First-principles data

At the OFR2 level, Al3 Mo1 Ru4 (space group P4/mmm, tetragonal) shows an E_form of -0.56 eV per atom. According to DD-RSH-CAM, Al1 Ga4 N1 P4 (space group P1, triclinic) (-2.4% (001) biaxial strain) has a calculated band gap of 2.12 eV. According to GGA-PBEsol, A15 Zr3Au (space group Pm-3n) (+1.5% biaxial strain in the (111) plane) has a cell volume per atom of 20.5 Å3/atom. Experimentally, unstrained Zr3Au (Pm-3n) has a volume of 20.64 Å³/atom (diffraction). At the DFT-LDA level, C2 Si1 Ti1 (space group P6_3mc, hexagonal) (+1.5% strain along [11-20], no Poisson relaxation) (remark: doubtful) shows a m_h* (harmonic average over directions) of 1.514 m_e. According to GGA-PBEsol, Hg1 Pb2 S1 Te2 (space group I4/mmm, tetragonal) has a cell volume per atom of 30.3 Å3/atom. At the r²SCAN level, Mo8 Nb2 Ta1 (space group C2/m, monoclinic) (+1% (001) biaxial strain) shows an electronic DOS in a window of about ±0.4 eV centered on the Fermi energy of 0.499 states/eV per atom, a strain energy E_s of 3.366 meV/atom and a half-trace of the in-plane stress tensor (compression negative) of 3.425 GPa. According to DFT-LDA, W2 Zr3 (space group I4/mmm, tetragonal) has an electronic DOS in a window of about ±0.2 eV centered on the Fermi energy of 1.430 states/eV per atom. According to rev-vdW-DF2, Br4 Cu1 In1 (space group C2/m, monoclinic) (+2.4% (100) biaxial strain) has a strain energy E_s of 5.834 meV/atom and a half-trace of the in-plane stress tensor (compression negative) of 1.451 GPa. At the r2SCAN+rVV10 level, Hf2 Mo1 O10 W1 (space group Pm, monoclinic) (+1% (001) biaxial strain) shows a calculated min. direct gap of 1.444 eV. According to GGA-PBEsol, Co3 Ni1 Pt2 (space group P3m1, trigonal) has a total magnetic moment per atom of 1.08 μ_B/atom. At the rVV10 level, Xe (space group Fm-3m, cubic) shows a G_Hill of 3.07 GPa, a polycrystalline Young's modulus (Hill) of 7.85 GPa, a single-crystal elastic constant C11 of 8.24 GPa, a single-crystal elastic constant C12 of 4.83 GPa and a single-crystal elastic constant C44 of 4.54 GPa. According to HSE, Al2 As1 In4 P5 (space group P3m1, trigonal) (+1.6% (0001) biaxial strain) has a calculated band gap of 1.53 eV. At the r²SCAN level, As2 Ga1 In2 P1 (space group Imm2, orthorhombic) (remark: without LO-TO splitting) shows an ω_max(Γ) of 324 cm-1. At the v2-sregTM level, 4H-ZnS (ε_biax = +1% in the (11-20) plane, all other strains zero) shows a median energy of optical excitations of 6.273 eV. At the HSE level, Mo1 Nb7 (space group P4/mmm, tetragonal) (ε_biax = +1.5% in the (110) plane, all other strains zero) (remark: doubtful) shows a strain energy E_s of 9.589 meV/atom. At the GGA-PBEsol level, MgHg2Se3 (space group P-3m1) shows an E_form of -0.43 eV per atom. According to PET-OMat-S (machine-learned potential), Pt1 Si4 Zr4 (space group C2/m, monoclinic) has a bulk modulus B_0 of 147 GPa. According to vdW-DF-cx, Hg2 Mg1 Se6 Zn3 (space group Pmm2, orthorhombic) has a m_h* (harmonic average over directions) of 0.176 m_e. According to LAK, Rb2AgBr7 (space group I4/mmm) has a cell volume per atom of 36.8 Å3/atom. At the GGA-PBEsol level, Ta1 W7 (space group C2/m, monoclinic) shows a bulk modulus B_0 of 309 GPa. According to GGA-PBEsol, C1 Co1 Fe2 Y1 (space group P4/mmm, tetragonal) (remark: doubtful: two programs disagree under PBEsol) has a total magnetic moment per atom of 0.37 μ_B/atom. According to LAK, Ge4SiC5 (space group R3m) has an electronic DOS in a window of about ±0.2 eV centered on the Fermi energy of 0.145 states/eV per atom. At the r²SCAN level, Hf3 In3 Ir1 Pd1 (space group P-6, hexagonal) (ε_biax = +2% in the (11-20) plane, all other strains zero) shows an electronic DOS in a window of about ±0.2 eV centered on the Fermi energy of 0.368 states/eV per atom and a half-trace of the in-plane stress tensor (compression negative) of 5.074 GPa. According to r2SCAN-L, La2Pd4Pt2Al (space group C2/m) (+1.2% uniaxial strain along [001]) has an electronic DOS in a window of about ±0.2 eV centered on the Fermi energy of 0.378 states/eV per atom. According to r2SCAN+SOC, Ag3 Hf1 Rh8 (space group P3m1, trigonal) has an E_form of -0.04 eV per atom. At the GGA-PBEsol level, Ba1 H3 Ra2 Sc3 Si3 (space group R3, rhombohedral) (remark: doubtful: it relaxed to a cell whose proportions differ from the given one's by over 8%) shows a lowest ω_opt(Γ) (< 0 if imaginary) of -42.86 cm-1. At the HSE level, Ag3 Cu1 Se6 Si2 (space group P1, triclinic) (pressure: 4 GPa) shows a calculated min. direct gap of 1.318 eV. According to r²SCAN, H1 Li2 P1 Se4 (space group P1, triclinic) has a m_h* (harmonic average over directions) of 1.272 m_e. According to HSE, La3 Nb1 O7 (space group Cmcm, orthorhombic) (+2.4% uniaxial strain parallel to [010]) has a calculated band gap of 4.52 eV. Experimentally, unstrained La3 Nb1 O7 (phase not stated) has a band gap of 3.9 eV (powder). At the rVV10 level, C6H4N2O (space group P2_1/c, monoclinic) (pressure: 2 GPa) shows a cell volume per atom of 9.2 Å3/atom. In the lab, C6H4N2O (P21/c) at ambient pressure shows a volume of 10.66 Å³/atom (295 K, diffraction). At the MACE-MPA-0 (machine-learned potential) level, Bi1 Cd2 Mg1 Sb1 (space group Cmc2_1, orthorhombic) shows a cell volume per atom of 26.7 Å3/atom. At the r²SCAN level, Co2 Hf1 Zn2 Zr1 (space group Amm2, orthorhombic) shows an E_form of -0.32 eV per atom.